Simulation summary

Within r2SCAN, iridium silicide (Ir4Si3) (R-3m) is found to have a V/N of 14 A^3/atom. Within r2SCAN, hafnium germanide (HfGe) (Cmcm) is found to have a V/N of 18 A^3/atom. Within r2SCAN, α-ThSi2-type lanthanum disilicide (I4_1/amd) is found to have a V/N of 22 A^3/atom. Within r2SCAN+rVV10, cobalt tantalum oxide (CoTa9O24) (P1) is found to have a V/N of 11 A^3/atom. Within r2SCAN, TlNi3ScHf3Te8 (Pm) is found to have a V/N of 32 A^3/atom. Within r2SCAN+rVV10, lithium indium aluminum silicide (Li4In3AlSi4) (P-43m) is found to have a V/N of 19 A^3/atom. Within r2SCAN, YB4 (P4/mbm) is found to have a V/N of 10 A^3/atom. Experimentally, it has a volume of 10.16 Å³/atom (diffraction). Within r2SCAN, palladium tin silicide (Pd5SnSi) (P4/mmm) is found to have a V/N of 16 A^3/atom. potassium indium selenide (K5InSe4) (Pmn2_1) was studied in r2SCAN+rVV10, where its V/N equals 36 A^3/atom. Within PBE0, Cs2Rb3KTa2O8 (P1) is found to have a V/N of 23 A^3/atom. Within r2SCANh, potassium gold aluminum telluride (K2AuAl3Te6) (C2/c) is found to have a V/N of 34 A^3/atom. Li4Ta4Co4NiGe5 (I-4) was studied in r2SCAN, where its V/N equals 13 A^3/atom. Within r2SCAN, BaLa4Si3O13 (P-3) is found to have a V/N of 14 A^3/atom. TlGa3Al4I16 (P2) was studied in HSEsol, where its V/N equals 39 A^3/atom. Within r2SCAN, Ti4Ge2N7 (R3m) is found to have a V/N of 11 A^3/atom. Ru6Ag5Zn2Al2Ge3 (P4/mmm) was studied in r2SCAN, where its V/N equals 14 A^3/atom. strontium calcium cobalt nitride (SrCa2Co3N3) (Pmmm) was studied in r2SCAN, where its V/N equals 16 A^3/atom. NaMgPb (P4/nmm) was studied in r2SCAN, where its V/N equals 28 A^3/atom. NdCrOS2 (C2/m) was studied in r2SCAN, where its V/N equals 17 A^3/atom. As measured, NdCrOS2 (C2/m) has a volume of 16.55 Å³/atom (diffraction). In2S3 (indium sulfide) (R-3m) was studied in r2SCAN+rVV10, where its V/N equals 22 A^3/atom. When In2S3 (R-3c) is measured, the volume is 21.83 Å³/atom (diffraction). TiO2 (R3) was studied in r2SCANh, where its V/N equals 9 A^3/atom. As measured, TiO2 (P42/mnm) has a volume of 10.39 Å³/atom (diffraction). BaW6Br3Cl11 (P2_1) was studied in r2SCAN, where its V/N equals 31 A^3/atom. Ca2OCl2 (P2_1/c) was studied in r2SCAN, where its V/N equals 22 A^3/atom. Within r2SCAN, strontium titanium oxide (Sr2Ti2O5) (P4_2/mmc) is found to have a V/N of 13 A^3/atom.